DFT results

HSE06@PBE run on Cd3SeTe2 [Imm2], (010) slab, 20.6 Å thick finished: computed smallest direct gap = 1.492 eV
r2SCAN meta-GGA run on t-ZrO2, (100) slab, 9.0 Å thick finished: ionization energy = 5.34 eV
WC run on ordered Si0.5Ge0.5 [R-3m], substitutional As on the Si site (As_Si), 1 out of 14 (remark: doubtful: it includes the strain energy of another functional's geometry) finished: substitution energy = 0.56 eV
DFT (PBE) run on K2Na3Ag3Se4 [Cm] (remark: doubtful: the cell and its end members may not have kept one structure) finished: energy of mixing from KAg3Se2 and KNa3Se2 in the C2/m structure = -36.26 meV/atom
DFT (PBEsol) run on GaAl2Sb3 [Imm2], (010) surface, 13.1 Å film finished: computed smallest direct gap = 1.052 eV
WC run on BaCa2As2 [Cmc21], (100) surface, 4.6 Å film finished: computed smallest direct gap = 1.178 eV
DFT (PBEsol) run on MgGeN2 [P3m1] finished: computed band gap = 0.20 eV; vs experimental value: MgGeN2 (Pna21): band gap 4.28 eV (film, optical transmittance)
PET-MAD-S 1.6 (machine-learned potential) run on ordered In0.4Ga0.6As [Cm], substitutional Pb on the In site (Pb_In) (site 1 of 2), 1 out of 6 finished: substitution energy = 1.24 eV
MACE-MPA-0 (machine-learned potential) run on Ge2SiN4 [R3m], substitutional Ga on the Si site (Ga_Si) (6-fold site), 1 out of 4 finished: substitution energy = 1.92 eV
SCAN run on 4H-Ge [P63/mmc], Sb substituting for Ge (site 1 of 2), 1 in 32 (remark: doubtful) finished: substitution energy = 0.70 eV
PET-OMat-S (machine-learned potential) run on NbWMo2S8 [Cm], ultrathin sheet, number of layers: 1 (remark: doubtful: it includes the strain energy of another functional's geometry) finished: energy of formation = -0.92 eV/atom
DFT (PBE) run on KMg3ZnAsO3 [Amm2] finished: energy of formation = -1.53 eV/atom
DFT-LDA run on Heusler VMn2Al, (110) slab, 8.2 Å thick (remark: doubtful) finished: density of states within about 0.2 eV of the Fermi level = 0.972 states/eV per atom, spin polarisation near the Fermi level = -36.97 %, largest spin moment on one atom = 2.531 μB
DFT (PBEsol) run on NbSiAs [P4/nmm], (100) surface, 10.4 Å film finished: density of states within about 0.2 eV of the Fermi level = 0.415 states/eV per atom
DFT (PBEsol) run on ordered GeS0.5Te0.5 [Cm], substitutional Cu on the Ge site (Cu_Ge) (site 4 of 4), 1 out of 16 finished: lattice constant a = 7.135 Å, lattice constant b = 3.938 Å, lattice constant c = 13.10 Å, mean distance from the doped site to its 6 nearest neighbours = 2.939 Å, change in volume per atom = -1.139 %
DFT (PBEsol) run on CoNiSi4 [R-3m], neutral Si-on-Ni antisite (Si_Ni), calculated in a cell of 24 atoms finished: mean outward shift of the defect site's first shell of neighbours = 0.094 Å, largest shift of a host atom = 0.097 Å